1. intermetallic WCo (Pmma): DFT-PBEsol density of states within about 0.2 eV of the Fermi level 0.864 states/eV per atom, mean Fermi velocity 3.765 10⁵ m/s
2. La2O2Se (P-3m1), P = 1 GPa: PET-OMat-S (machine-learned potential) volume 21 Å³/atom [lab value: La2O2Se (P-3m1) at ambient pressure: volume 20.44 Å³/atom (diffraction)]
3. niobium hafnium carbide (NbHf3C4) (Pmmm): MACE-MPA-0 (machine-learned potential) volume 12 Å³/atom
4. silver bismuth tungsten oxide (AgBiW2O8) (I-4): DFT-PBEsol static dielectric constant 28
5. intermetallic Hf4ZrTiSn2 (I4/mmm): GAM volume 21 Å³/atom
6. B3P2Bi (P3m1): PET-OMat-S (machine-learned potential) formation energy 0.2 eV/atom
7. Zr8Co2CuNi (P422): PET-OMat-S (machine-learned potential) (remark: without LO-TO splitting) highest zone-center phonon 205 cm-1
8. sodium magnesium gallium oxide (NaMg2GaO4) (I-42m): DFT-r2SCAN volume 12 Å³/atom